[r²SCAN] ordered AlP0.5As0.5 (No. 122): cell volume per atom = 21.6 Å³ per atom
[PET-MAD-S 1.6+D3(BJ) (machine-learned potential)] NO2 (Im-3): cell volume per atom = 12.8 Å³ per atom; vs experiment: volume 12.94 Å³/atom (100 K, diffraction)
[GGA-PBEsol] Nb6Al2InC3 (Cm): cell volume per atom = 14.7 Å³ per atom
[rVV10] NiPdTe4 (No. 10): cell volume per atom = 25.1 Å³ per atom
[LDA] HfTi3Si2C6 (P3m1), -0.75% biaxial strain in the (0001) plane: cell volume per atom = 12.1 Å³ per atom
[r²SCAN] CsRbO2 (C2221): cell volume per atom = 24.2 Å³ per atom
[r2SCAN+SOC] ZrPdAg (I4mm): cell volume per atom = 18.0 Å³ per atom
[r²SCAN] Ti2NSb (No. 194): cell volume per atom = 14.5 Å³ per atom
[optB86b-vdW] GaY3O (No. 221): cell volume per atom = 20.3 Å³ per atom
[GGA-PBEsol] α-quartz SiO2 (P3221): cell volume per atom = 12.9 Å³ per atom; vs experiment: volume 12.56 Å³/atom (diffraction)
[HSE] MnHgBeTe3 (No. 44) (remark: not the ground state): cell volume per atom = 29.8 Å³ per atom
[OFR2] Pt2Au3 (R-3m), +2% biaxial strain in the (0001) plane: cell volume per atom = 16.5 Å³ per atom
[GGA-PBEsol] Zr2HfY (No. 123): cell volume per atom = 23.6 Å³ per atom
[r²SCAN] Ni5V (No. 216): cell volume per atom = 11.0 Å³ per atom
[PET-MAD-S 1.6 (machine-learned potential)] GaCd2NaSe3S (No. 8): cell volume per atom = 26.8 Å³ per atom
[SCAN+rVV10] GaInO3 (No. 36): cell volume per atom = 12.2 Å³ per atom; vs experiment: GaInO3 (P63/mmc): volume 11.42 Å³/atom (diffraction)
[TM] ordered Cs0.5Rb0.5VN2 (No. 216): cell volume per atom = 17.9 Å³ per atom
[LDA+U] ZnSrAsH (No. 156): cell volume per atom = 17.0 Å³ per atom
[PET-OMAD-S (machine-learned potential)] η-Sn4Au (No. 68), +0.8% uniaxial strain along [100]: cell volume per atom = 24.9 Å³ per atom; vs experiment: unstrained Sn4Au (Aea2): volume 24.84 Å³/atom (diffraction)
[GGA-PBEsol] Nb2YLaO8 (No. 82): cell volume per atom = 13.0 Å³ per atom
[MACE-MPA-0+D3(BJ) (machine-learned potential)] ordered CuInSe0.5S0.5Te (No. 5): cell volume per atom = 26.2 Å³ per atom
[r²SCAN] ZrCs2Br5Cl (No. 8): cell volume per atom = 35.7 Å³ per atom
[r²SCAN] CaMgGa3 (I-4m2): cell volume per atom = 20.6 Å³ per atom
[r²SCAN] CuRuLa4 (No. 65): cell volume per atom = 33.4 Å³ per atom